First-principles data

Crystal & Space group & System & Theory & Remark & Result & experimental value \\
\hline
PBr3 & P6_3 & -0.5% (0001) biaxial strain & PET-OMat-S+D3(BJ) (machine-learned potential) & - & volume 33.1 Å³ per atom & - \\
Sc6GaAlN8 & P3m1 & - & MACE-MPA-0 (machine-learned potential) & doubtful & shear modulus (Hill average) 71.90 GPa; Young's modulus (Hill average) 187.1 GPa; elastic constant C11 218.2 GPa; elastic constant C12 141.9 GPa; elastic constant C13 98.25 GPa; elastic constant C33 299.1 GPa & - \\
WReCo2P2 & Pmn21 & - & DFT-PBE & - & density of states within about 0.4 eV of the Fermi level 0.700 states/eV per atom & - \\
cubic SrTiO3 & Pm-3m & -1% uniaxial strain along [001] & B3LYP & - & computed smallest direct gap 3.912 eV & unstrained SrTiO3 (perovskite, Pm-3m): smallest direct gap = 3.75 eV (ellipsometry) \\
PbGe & F-43m & - & MACE-MPA-0 (machine-learned potential) & - & volume 32.1 Å³ per atom & - \\
HfTiZr2O8 & Immm & in the unit cell of HfTiGe2O8 & B3LYP & - & computed smallest direct gap 5.005 eV & - \\
CSi9 & I-4 & - & GFN1-xTB (tight binding) & without LO-TO splitting & highest zone-center phonon 522 cm⁻¹ & - \\
MgAl2S4 & - & sheet & HSE06@PBE & - & computed smallest direct gap 3.344 eV & - \\
BaSrZr2O6 & P4/mmm & ε_[001] = +0.8%, uniaxial & rigid-ion Morse (force field) & - & energy relative to the unstrained cell 1.018 meV/atom; uniaxial stress, positive in tension 2.753 GPa & - \\
In2GaAlO6 & Cm & - & MACE-MPA-0 (machine-learned potential) & - & bulk modulus 132 GPa & - \\
ScSb3Te6 & - & sheet & DFT-PBEsol & doubtful & ionization energy 5.18 eV & - \\
CGe4Si7 & Cm & - & SevenNet-0 (machine-learned potential) & without LO-TO splitting & highest zone-center phonon 596 cm⁻¹ & - \\
NbCoAl & Amm2 & ε_[010] = +1%, uniaxial & DFT-PBEsol & - & density of states within about 0.4 eV of the Fermi level 0.947 states/eV per atom; energy relative to the unstrained cell 1.189 meV/atom; uniaxial stress, positive in tension 2.966 GPa & - \\
Au & - & - & optB88-vdW & - & density of states within about 0.2 eV of the Fermi level 0.280 states/eV per atom; mean Fermi velocity 13.82 10⁵ m/s; shear modulus (Hill average) 33.59 GPa; Young's modulus (Hill average) 94.57 GPa; elastic constant C11 191.5 GPa; elastic constant C12 160.8 GPa & shear modulus = 27 GPa (fcc), Young's modulus = 82.7 GPa (wrought), C11 = 192.44 GPa (single crystal, 296.5 K), C12 = 157 GPa (fcc, single crystal, 298 K) \\
Sn5ZnSSe5 & Pm & - & DFT-PBEsol & - & hole mass (harmonic mean over directions) 0.626 m_e & - \\
SrNbO3 & Pm-3m & in the unit cell of SrTiO3 & SCAN & doubtful & density of states within about 0.2 eV of the Fermi level 0.206 states/eV per atom & - \\
InAlSb2 & R3m & +1.5% biaxial strain in the (0001) plane & DFT-PBEsol & without LO-TO splitting & highest zone-center phonon 304 cm⁻¹ & - \\
Cu3TeS3Cl & R3m & - & SevenNet-0 (machine-learned potential) & - & volume 20.5 Å³ per atom & volume = 20.34 Å³/atom (293 K, diffraction) \\
In3GaP4 & R3m & -2.4% (0001) biaxial strain & DFT-PBEsol & - & strain normal to the (0001) plane 1.414 % & - \\
Sn2PbSi5 & Cmm2 & - & DFT-PBE & - & volume 26.2 Å³ per atom & - \\
rock-salt GaTe & Fm-3m & at 4 GPa & DFT (r2SCAN) & - & density of states within about 0.2 eV of the Fermi level 0.351 states/eV per atom & - \\
hexagonal Mg2Ni & - & -1.2% (11-20) biaxial strain & PET-OMat-S (machine-learned potential) & - & volume 16.7 Å³ per atom & unstrained Mg2Ni (P6222): volume = 17.25 Å³/atom (diffraction) \\
MoReSe4 & P-6m2 & P = 1.5 GPa & r2SCAN+D3(BJ) & - & change in volume -3.410 % & - \\
KCu3O2 & R-3m & P = 2.5 GPa & PBE+D3(BJ) & - & electron effective mass 1.31 electron masses & - \\